According to HSEsol+SOC, BaCaAu2As2 (11-20) [P-3m1] (11.1-Å-thick slab) (remark: doubtful: the gap is so narrow that the bands may be crossed or inverted) has a calculated smallest direct gap of 0.091 eV.
According to HSE06, stannite Cu2HgGeTe4 (100) (15.3-Å-thick slab) has a calculated smallest direct gap of 0.600 eV.
Measurements on Mg2GeO4 (spinel, Fd-3m) find an optical gap of 5.1 eV (film, spectroscopic ellipsometry). According to HISS, Mg2GeO4 (001) [Fddd] (13.5-Å-thick slab) has a calculated smallest direct gap of 5.654 eV.
According to HSE06+D3, a two-dimensional (2D) nanosheet of InGeS3 [P-31m] (1L) has a calculated smallest direct gap of 3.151 eV.
According to PBEsol, In2AlP3 (110) [Cmc21] (8.0-Å-thick slab) has a calculated smallest direct gap of 1.765 eV.
When GaAl2N3 (alloy, P63mc) is measured, the band gap is 4.87 eV (film, optical transmittance and reflectance). At the HISS level, GaAl2N3 [I-4m2] shows a calculated smallest direct gap of 5.524 eV.
According to HSE06, the (11-20) surface of BaMgBiH [P3m1] (7.2 Å film) has a calculated smallest direct gap of 1.908 eV.
According to HISS+SOC, a (100) slab of AgZn2GaS4 (thickness ≈ 11 Å, indexed as {110} in the underlying tetragonal cell, Te substituted for the outermost S) has a calculated smallest direct gap of 2.273 eV.
At the HSE06 level, Al5P2As2Sb (11-20) [R3m] (8.0-Å-thick slab) shows a calculated smallest direct gap of 1.831 eV.
Experiment gives bulk Cu2GeS3 (Cc) a band gap of 1.65 eV (powder, 295 K, quantum-efficiency edge). At the r2SCAN level, the (010) surface of Cu2GeS3 [Fdd2] (16.7 Å film) shows a calculated smallest direct gap of 0.631 eV.
At the HSE06 level, a two-dimensional (2D) nanosheet of Tl2HfSe3 [P21/m] (1L) shows a calculated smallest direct gap of 1.456 eV and a harmonic mean of the directional hole effective masses of 0.367 m0.
According to HSE06, ordered GaP0.2Sb0.8 [Imm2] has a calculated smallest direct gap of 0.719 eV.
At the HSE06 level, KHS (11-20) [R3m] (4.9-Å-thick slab) shows a calculated smallest direct gap of 4.185 eV.
At the HSE06 level, KTlCdSnTe4 [I222] shows a calculated smallest direct gap of 1.925 eV.
At the HSE12 level, MgCdSSe (010) [Pm] (14.6-Å-thick slab) shows a calculated smallest direct gap of 3.303 eV.
According to r2SCAN, the (100) surface of CdZnS2 [Pmn21] (7.9 Å film) has a calculated smallest direct gap of 2.627 eV.